## GaIn3Se2Te2 (space group No. 160)
PET-OMat-S+D3(BJ) (machine-learned potential) results
mean atomic volume: 31 A^3/atom

## Ca2Sb2SeSr2 (space group No. 139)
HSE06 results
mean atomic volume: 35 A^3/atom

## CuMgRbTe2 (space group No. 119)
TM results
mean atomic volume: 29 A^3/atom

## Au2Ga4Sc3 (space group No. 12)
r2SCAN+SOC results
mean atomic volume: 18 A^3/atom

## B6Co21Ga2 (space group No. 225), external pressure of 8 GPa
r²SCAN results
mean atomic volume: 9 A^3/atom

## BaLi2P2Sr (space group No. 164)
r²SCAN results
mean atomic volume: 24 A^3/atom

## ordered HgSe0.125Te0.875 (space group No. 25)
SCAN+rVV10 results
mean atomic volume: 33 A^3/atom

## V5MnSi2 (space group P-4m2), +0.75% uniaxial strain along [001]
r²SCAN results
mean atomic volume: 12 A^3/atom

## Cu2GeTe4Zn (space group No. 39)
PBEsol results
mean atomic volume: 27 A^3/atom

## InTi3 (space group No. 123)
r²SCAN results
mean atomic volume: 18 A^3/atom

## SiS2 (space group Fd-3m)
PBEsol results
mean atomic volume: 39 A^3/atom
lab value: SiS2 (I-42d): volume 21.34 Å³/atom (diffraction)

## As3GeHf2 (space group No. 115)
LDA results
mean atomic volume: 18 A^3/atom